Computed values

Measurements on undoped BiTaO4 (phase not stated) find a band gap of 2.7 eV. According to GW (G₀W₀@r2SCAN), Sn incorporated on the Bi sublattice (SnBi) in orthorhombic BiTaO₄ [Pnc2, orthorhombic] (sublattice concentration 1/4) has a calculated widest gap in the density of states around E_F of 1.466 eV and a calculated energy gap between occupied and unoccupied states of 1.282 eV. When undoped InS (orthorhombic, Pnnm) is measured, the band gap is 2.11 eV (single crystal, 10 K, optical absorption). According to HSE, Ni incorporated on the S sublattice (NiS) in orthorhombic InS [Pnnm, orthorhombic] (sublattice concentration 1/16) has a calculated widest gap in the density of states around E_F of 1.970 eV and a calculated energy gap between occupied and unoccupied states of 1.970 eV. According to HSE, P incorporated on the Se sublattice (PSe) (site 2 of 3) in triclinic ordered BaSe₁.₅S₀.₅ [P1, triclinic] (sublattice concentration 1/18) has a calculated widest gap in the density of states around E_F of 1.248 eV, a calculated energy gap between occupied and unoccupied states of 1.248 eV, a net magnetic moment of the simulation cell (spin only) of 1 Bohr magnetons and a highest spin moment of any atom of 0.305 Bohr magnetons. At the r²SCAN level, Mn substituting for Zn in LiNbO3-type ZnGeO3 [R3c] (1 in 8) shows a calculated widest gap in the density of states around E_F of 0.836 eV and a calculated energy gap between occupied and unoccupied states of 0.836 eV.